crystal & space group & system & method & remark & result & measured \\
\hline
Ti$_{2}$CoPd & P4/mmm & - & EAM (force field) & - & average volume per atom 15.4 Å³/atom & - \\
B$_{6}$P$_{3}$AsSb$_{2}$ & P3m1 & - & r2SCAN meta-GGA & - & average volume per atom 14.1 Å³/atom & - \\
FeW$_{3}$ & Fm$\bar{3}$m & - & HSE03 & - & largest local magnetic moment (spin contribution) 3.004 μ_B & - \\
NbZn$_{2}$Al & P4/mmm & - & DFT-LDA & - & density of states within about 0.2 eV of the Fermi energy 0.230 states/eV per atom; average Fermi velocity 6.750 10⁵ m/s & - \\
ordered Sn$_{0.5}$Ge$_{2.5}$N$_{4}$ & F$\bar{4}$3m & - & PET-OMAD-S (machine-learned potential) & - & softest optical mode frequency at q = 0 (negative if unstable) 149.4 cm^-1 & - \\
ordered IrGa$_{0.2}$Al$_{0.8}$ & P4/mmm & - & PET-OMat-S (machine-learned potential) & - & softest optical mode frequency at q = 0 (negative if unstable) 55.98 cm^-1 & - \\
CdZnAsH & R$\bar{3}$m & - & MACE-MPA-0 (machine-learned potential) & - & average volume per atom 17.3 Å³/atom & - \\
TbOF & P4/nmm & - & DFT (PBEsol) & - & density of states within about 0.2 eV of the Fermi energy 2.244 states/eV per atom; near-E$_{F}$ spin polarization -100 %; largest local magnetic moment (spin contribution) 5.822 μ_B & - \\
C$_{6}$H$_{5}$NO$_{2}$ & P$\bar{1}$ & at 2 GPa & HSE06+D3 & doubtful: two programs disagree under rVV10 & calculated bandgap 4.26 eV & - \\
Sr$_{2}$AlNbO$_{6}$ & Fm$\bar{3}$m & +2.25% biaxial strain in the (111) plane, other dimensions held & HISS & doubtful: the result may have an error that comes from the set-up or the analysis & CBM effective mass 0.92 m_e & - \\
Ca$_{3}$LaPd$_{4}$ & P4/mmm & - & DFT (PBEsol) & - & density of states within about 0.2 eV of the Fermi energy 0.356 states/eV per atom; shear modulus (VRH average) 25.74 GPa; aggregate Young's modulus Y (VRH) 68.01 GPa; elastic tensor component C$_{11}$ 106.1 GPa; elastic tensor component C$_{12}$ 43.07 GPa; elastic tensor component C$_{13}$ 46.20 GPa & - \\
CsCdSbP$_{2}$ & C2/m & - & WC & - & density of states within about 0.2 eV of the Fermi energy 0.099 states/eV per atom & - \\
CrTaNbN$_{3}$ & P3m1 & - & DFT-LDA & - & net spin moment 0.33 μB per atom & - \\
PtNi$_{2}$CuRu$_{4}$ & P4mm & - & MACE-MPA-0 (machine-learned potential) & - & average volume per atom 13.2 Å³/atom & - \\
ordered In$_{0.75}$Al$_{0.25}$Sb & Pmm2 & - & HSE06 hybrid DFT & - & energy per atom referenced to the I$\bar{4}$2m atomic arrangement 2.751 meV per atom & - \\
Zn$_{3}$Pb$_{5}$S$_{8}$ & Pm & - & PET-OMAD-S (machine-learned potential) & without LO-TO splitting & highest Γ-point phonon frequency 324 cm^-1 & - \\
V$_{3}$B$_{2}$ & P4/mbm & - & vdW-DF3-opt2 & - & density of states within about 0.2 eV of the Fermi energy 0.368 states/eV per atom & - \\
MnTe & P6$_{3}$/mmc & -2% biaxial strain in the (0001) plane & DFT (PBEsol) & - & average volume per atom 21.0 Å³/atom & unstrained MnTe (P63/mmc): volume = 25.25 Å³/atom (diffraction) \\
ordered Cs$_{0.5}$Rb$_{1.5}$S & P$\bar{4}$m2 & - & LDA (VWN) & - & CBM effective mass 0.32 m_e & - \\
Sn2SeTe & - & sheet, +2% biaxial strain in its plane & LAK & doubtful: it relaxed to a cell whose proportions differ from the given one's by over 8% & ionization potential 4.90 eV & - \\
CoPTe & P213 & - & DFT (PBEsol) & doubtful & average high-frequency dielectric constant 30.29; directionally averaged long-wavelength refractive index 5.504 & - \\
Ge$_{3}$Bi$_{6}$SbAs$_{2}$ & C2/m & on the lattice of Sn3Bi6SbAs2 & DFT (PBEsol) & - & density of states within about 0.4 eV of the Fermi energy 0.573 states/eV per atom & - \\
SrTlAlSe4 & P4/nbm & - & r2SCAN meta-GGA & - & CBM effective mass 0.19 m_e & - \\
Ta$_{2}$VSnSe$_{8}$ & P3m1 & - & TM & - & net spin moment 0.09 μB per atom & - \\
C3S8 & P-1 & at 3 GPa & r2SCAN+D3(BJ) & - & average volume per atom 17.8 Å³/atom & C3S8 (P-1) at ambient pressure: volume = 20.98 Å³/atom (diffraction) \\
ordered Sn$_{0.5}$Ge$_{0.5}$Si$_{2}$N$_{4}$ & Pm & +1% uniaxial strain along [100] & mBJ & doubtful & hole effective mass m$_{h}$* harmonically averaged over directions 1.716 m_e & - \\
TiVCr$_{2}$N$_{4}$ & Pmm2 & at 4.5 GPa & DFT (PBEsol) & doubtful & 589 nm refractive index 2.624; 193 nm refractive index 2.252 & - \\
Pb$_{3}$Be$_{3}$S$_{2}$Se$_{4}$ & Cm & -0.75% uniaxial strain along [010] & r2SCAN meta-GGA & - & photon energy at which the absorption coefficient reaches 10 μm⁻¹ 2.433 eV; reflectivity at 589 nm 28.69 %; 589 nm refractive index 3.261; imaginary refractive index (589 nm) 0.368; 193 nm refractive index 1.811; imaginary refractive index (193 nm) 1.933 & - \\
Mg$_{3}$HfTi$_{2}$Cu$_{6}$ & Cmmm & - & r2SCAN meta-GGA & - & density of states within about 0.4 eV of the Fermi energy 0.550 states/eV per atom; near-E$_{F}$ spin polarization 17.90 %; largest local magnetic moment (spin contribution) 0.543 μ_B & - \\
MgSnHfO$_{4}$ & Imma & - & DFT (PBEsol) & - & average volume per atom 13.8 Å³/atom & - \\
Mn$_{2}$NbB$_{4}$ & Immm & - & DFT (PBEsol) & - & average volume per atom 8.6 Å³/atom & - \\
A15 Cr$_{3}$Ru & - & - & SCAN & - & E$_{form}$ 0.06 eV atom⁻¹ & - \\